Computed values

Within optB88-vdW, rhombohedral NiClI (R3m) is found to have a net magnetization of 0.67 Bohr magnetons per atom.

Within PBEsol, FeB-type YNi (Pnma) is found to have a mean atomic volume of 19.4 Å³ per atom. Experiment gives YNi (Pnma) a volume of 20.34 Å³/atom (diffraction).

Within LDA, a (0001) slab of Li (about 10 Å thick, with Ag for the outermost Li) is found to have a work function φ of 4.35 eV.

Within PBE, the neutral H interstitial in rhombohedral Ga3Li (R-3m) (under -1.6% of biaxial strain in the (111) plane, 36-atom cell, Ga-rich) is found to have an energy of formation of 0.79 eV.

The (010) surface of Nb2AsP (Imm2) (6.9 Å film) was studied in PBE, where its specific surface energy equals 2.36 J/m^2.

Within PBEsol, HfMoPb2S4 (P-6m2) is found to have a unit-cell edge length a of 3.347 angstrom and a c-axis lattice parameter of 18.14 angstrom.

A substitutional H impurity at the F site in cubic Rb2SiF6 (Fm-3m) (1 in 24) was studied in r2SCAN, where its calculated max. energy gap near E_F equals 7.020 eV and its calculated HOMO-LUMO energy gap ΔE_HL equals 7.020 eV.

Within PBEsol, orthorhombic Ca2AgZn (Amm2) is found to have a lowest ω_opt(Γ) (< 0 if imaginary) of 89.19 cm-1.